First-principles data

Task: estimate the PBEsol+D3 result for C28H12F4N4O2S2 (space group P-1, triclinic).
Answer: computed VBM–CBM gap 0.26 eV

Q: What does HSE06+D3(BJ) give for TaSn2S2Se4 (space group C2/m, monoclinic) (shear strain of +0.75% between the [010] and [100] directions)?
A: The computed VBM–CBM gap is 0.00 eV.

Q: What does WC give for the tin oxide Sn2O (space group P42/mnm, tetragonal)?
A: The computed VBM–CBM gap is 0.00 eV.

Q: What does HSE06 give for MnIr2Si (space group Fm-3m)?
A: The computed VBM–CBM gap is 0.00 eV.

Task: estimate the sX-LDA result for SbH3 (space group Ama2, orthorhombic) (remark: doubtful: it relaxed to a cell whose proportions differ from the given one's by over 8%).
Answer: computed VBM–CBM gap 2.56 eV

Task: estimate the HSE06 result for the hafnium germanide Hf3Ge2 (space group P4/mbm, tetragonal) (at 7.5 gigapascals).
Answer: computed VBM–CBM gap 0.00 eV
Measurements on Hf3Ge2 (P4/mbm) at ambient pressure find a band gap of 0 eV (metallic, no gap).

Q: What does HSE06 give for CuAu-ordered CuInS2 (-1.6% biaxial strain parallel to (001))?
A: The computed VBM–CBM gap is 1.29 eV.
Experimentally, unstrained CuInS2 (tetragonal, I-42d) has a band gap of 1.5 eV (direct).

Q: What does M08-HX give for the cesium potassium copper carbide CsKCu2C4 (space group P4/mmm, tetragonal)?
A: The computed VBM–CBM gap is 4.95 eV.

Q: What does HSE06 give for Ga4NPAs2 (space group P-4m2, tetragonal)?
A: The computed VBM–CBM gap is 0.78 eV.

Q: What does HSE06 give for the gadolinium niobium oxide GdNbO4 (space group I41/a, tetragonal) (-1.2% biaxial strain parallel to (001))?
A: The computed VBM–CBM gap is 5.51 eV.
In the lab, unstrained GdNbO4 (monoclinic fergusonite, C2/c) shows a band gap of 4.93 eV (powder, UV-vis diffuse reflectance).

Task: estimate the r2SCAN result for Cs3SO4H (space group P-43m, cubic) (ε = +2% along [111], all other strain components zero).
Answer: computed VBM–CBM gap 3.11 eV

Task: estimate the r²SCAN+SOC result for AlPd3 (space group Pm-3m).
Answer: computed VBM–CBM gap 0.00 eV